Computed values

We ran GGA-PBE on CsCrP2Se7 (space group C2) and found that its largest local spin magnetic moment μ_spin is 2.844 μB. As measured, CoTiO3 (R-3) has an ordered moment of 3.08 μB (for Co, at 1.5 K, by neutron diffraction, on a powder). We ran PBE0 on CoTiO3 (space group R-3, #148) ((10-10) biaxial strain, ε = +3%) and found that its largest local spin magnetic moment μ_spin is 2.611 μB. When TiBr2 (space group Fm-3m, #225) is calculated with revPBE, the largest local spin magnetic moment μ_spin is 1.425 μB. We ran r²SCAN on Sr3V4O9 (space group C2, #5) and found that its largest local spin magnetic moment μ_spin is 1.840 μB. We ran HSEsol on a sheet of CrAsS4 (+2.25% biaxial strain in its plane) (remark: not the ground state) and found that its largest local spin magnetic moment μ_spin is 3.091 μB. We ran HSE on LiFeAsO4 (space group Pnma, #62) (fixed LiFePO4 cell) and found that its largest local spin magnetic moment μ_spin is 3.676 μB. We ran GGA-PBE on MnSnO3 (space group R3c, #161) (remark: not the ground state) and found that its largest local spin magnetic moment μ_spin is 4.324 μB. We ran LAK on zircon-type GdVO4 ((110) biaxial strain, ε = -1%) and found that its largest local spin magnetic moment μ_spin is 6.702 μB. We ran DFT-LDA on ZnNiO2 (space group R-3m, #166) and found that its largest local spin magnetic moment μ_spin is 1.461 μB. We ran GGA-PBE on Hf2ZrFe6Ni3 (space group R-3m, #166) and found that its largest local spin magnetic moment μ_spin is 2.030 μB. We ran r²SCAN on Rb2Fe3ZrF12 (space group C2/m) and found that its largest local spin magnetic moment μ_spin is 3.700 μB. We ran PBE+U on LiMnAsO4 (space group I-4, #82) and found that its largest local spin magnetic moment μ_spin is 4.503 μB.